Simulation summary

Formula, Symmetry, Case, observed, Method, Remark, Volume [Å³/atom]
3R-WS2, R3m, [1-100] axis strained uniaxially by +1%, unstrained WS2 (R3m): volume 17.74 Å³/atom (diffraction), GFN1-xTB (tight binding), doubtful: it relaxed to a cell whose proportions differ from the given one's by over 8%, 17.1
GaAl2Se3, C2/m, -, -, HSE06+D3, -, 25.5
Ti8CoPd3, P4/mmm, under biaxial strain of +3% in the (110) plane, -, MACE-MPA-0 (machine-learned potential), -, 15.9
BaCa2NP, P4/mmm, pressure: 6 GPa, -, GGA-PBEsol, -, 21.9
PdPbI6, R-3m, -, -, r²SCAN, -, 42.7
SrCuMn2F8, Cmmm, -, -, GGA-PBEsol, -, 13.8
Zr2SnSSe5, P3m1, -, -, rev-vdW-DF2, -, 25.1
Ta3Nb2Fe, Cmmm, spins ferromagnetic, -, r²SCAN, -, 16.9
NCl, Fm-3m, -, -, r2SCAN+rVV10, -, 12.2
ordered Ga0.875Al0.125N, Cm, -, -, CHGNet 0.3.0 (machine-learned potential), -, 11.6
V3Se4Te2, P3m1, spins ferromagnetic, -, rev-vdW-DF2, -, 22.2
BaSbO3, C2/m, -, -, HSE, -, 15.2
CrGaF6, P3, -, -, GGA-PBEsol, -, 11.7
Ta3WAl12, Immm, under biaxial strain of +1% in the (001) plane, -, SevenNet-l3i5 (machine-learned potential), -, 15.9
SnPt2S2Se4, P-3m1, -, -, r2SCAN+D3(BJ), -, 22.0
Ta2VFe3, R-3m, under biaxial strain of +1.5% in the (0001) plane, -, r²SCAN, doubtful, 14.0